DFT results

B3LYP gives MgAl2O4 spinel (Fd-3m) (remark: of the electrons alone, at long wavelengths) a real part of the refractive index of 1.68 and a birefringence Δn of 0.000. When it is measured, the refractive index is 1.727 (spinel, mean index).
RPBE predicts that BaSm₂CuO₅ (No. 62) (remark: of the electrons alone, at long wavelengths) has a real part of the refractive index of 2.51 and a birefringence Δn of 0.456.
PBEsol+U gives trirutile-type NiTa₂O₆ (remark: of the electrons alone, at long wavelengths, on the crystal relaxed again in that, with a U of 6.2 eV on Ni) a real part of the refractive index of 2.38 and a birefringence Δn of 0.113.
DFT-PBEsol predicts that Be3Al2Si6O18 (P6/mcc) (remark: of the electrons alone, at long wavelengths) has a real part of the refractive index of 1.60 and a birefringence Δn of 0.00195. When it is measured, the refractive index is 1.579 (beryl, at 589 nm) and the size of the birefringence is 0.003 (at 589 nm, optically negative, refractometer).
DFT-PBEsol gives cubic BaZrO₃ (No. 221) (remark: of the electrons alone, at long wavelengths) a real part of the refractive index of 2.22 and a birefringence Δn of 0.000.
DFT-r2SCAN predicts that B1 NaI (using r2SCAN+D4 cell and atomic positions) (remark: of the electrons alone, at long wavelengths) has a real part of the refractive index of 1.78 and a birefringence Δn of 0.000. Measurements on it find a refractive index of 1.775 (Tl-activated).
PBE+D3 predicts that barite-type PbSO₄ (remark: D3 may have made this false; of the electrons alone, at long wavelengths) has a real part of the refractive index of 1.93 and a birefringence Δn of 0.0231. Experimentally, it has a refractive index of 1.85 (orthorhombic, at 589 nm) and a size of the birefringence of 0.017 (anglesite, single crystal, at 589 nm).
DFT-HSE06 predicts that cubic NiO (r2SCAN+rVV10 optimized structure) (remark: on the structure from r²SCAN+rVV10, of the electrons alone, at long wavelengths) has a real part of the refractive index of 2.26 and a birefringence Δn of 0.000. In the lab, it shows a refractive index of 2.27 (bunsenite, rock-salt, at 671 nm) and a size of the birefringence of 0.003 (at 590 nm, thin layer, single antiferromagnetic domain below Néel temperature, optic axis [111], approximate).
HSEsol gives Bi2ZnB2O7 (Pba2) (remark: of the electrons alone, at long wavelengths) a real part of the refractive index of 2.02 and a birefringence Δn of 0.0632.
r2SCAN+D3 gives columbite MgNb₂O₆ (remark: of the electrons alone, at long wavelengths) a real part of the refractive index of 2.14 and a birefringence Δn of 0.201.
DFT-PBE predicts that CoBr2 (P-3m1) (remark: of the electrons alone, at long wavelengths) has a real part of the refractive index of 2.44 and a birefringence Δn of 0.982.
revPBE gives rock-salt NaBr (Fm-3m) (remark: of the electrons alone, at long wavelengths) a real part of the refractive index of 1.64 and a birefringence Δn of 0.000. As measured, it has a refractive index of 1.615 (n_infinity, electronic long-wavelength limit).
DFT-PBEsol gives α-Na₃AlF₆ (remark: of the electrons alone, at long wavelengths) a real part of the refractive index of 1.38 and a birefringence Δn of 0.00166. In the lab, Na3AlF6 (P21/c) shows a refractive index of 1.35 (at 5000 nm) and a size of the birefringence of 0.001 (cryolite, monoclinic, at 589 nm, maximum birefringence).
DFT-PBEsol gives cubic BaF2 (Fm-3m) (remark: of the electrons alone, at long wavelengths) a real part of the refractive index of 1.55 and a birefringence Δn of 0.000. Experimentally, BaF2 (Fm-3m) has a refractive index of 1.4626 (fluorite, at 2576.6 nm, refractive index measurement quoted from the literature).
DFT-r2SCAN predicts that ceria (CeO2) (Fm-3m) (on the r2SCAN+rVV10 structure) (remark: of the electrons alone, at long wavelengths) has a real part of the refractive index of 2.63 and a birefringence Δn of 0.000. Experimentally, it has a refractive index of 2.4.
r2SCANh gives orthorhombic CsPbBr₃ (No. 62) (remark: of the electrons alone, at long wavelengths) a real part of the refractive index of 1.97 and a birefringence Δn of 0.0338.